## Sn₄GeSi₃ (space group R3m), (0001)-plane biaxial strain: -1%
PBEsol results
volume: 26.8 Å³ per atom

## Ga2Al2AsP3 (space group Fmm2), -1% uniaxial strain along [010]
GFN1-xTB (tight binding) results
volume: 21.9 Å³ per atom

## C49 zirconium disilicide
PET-OMAD-S (machine-learned potential) results
volume: 16.3 Å³ per atom
expt.: volume 16.71 Å³/atom (diffraction)

## VCr₃B₃C (space group Amm2)
MACE-MPA-0 (machine-learned potential) results
volume: 8.2 Å³ per atom

## SbGaN₂ (space group P3m1)
LDA results
volume: 15.2 Å³ per atom

## MgGeZnO₃ (space group P3m1)
MACE-MPA-0 (machine-learned potential) results
volume: 13.6 Å³ per atom

## Pb2ZrTiO6 (space group I4mm)
SevenNet-l3i5 (machine-learned potential) results
volume: 14.2 Å³ per atom

## ZrSi2O6 (space group C222)
CHGNet 0.3.0 (machine-learned potential) results
volume: 17.6 Å³ per atom

## TaPO₅ (space group C2/c)
PBEsol results
volume: 12.9 Å³ per atom
expt.: TaPO5 (P21/c): volume 14.08 Å³/atom (diffraction)

## In₄P₂AsSb (space group Pmm2), [010] axis strained uniaxially by +0.75%
PBE results
volume: 29.7 Å³ per atom

## TaWMo2Se8 (space group Cm)
GFN1-xTB (tight binding) results
volume: 19.1 Å³ per atom

## SrLaCuO₄ (space group Cmmm), (001)-plane biaxial strain: -0.8%
PBEsol results
volume: 12.8 Å³ per atom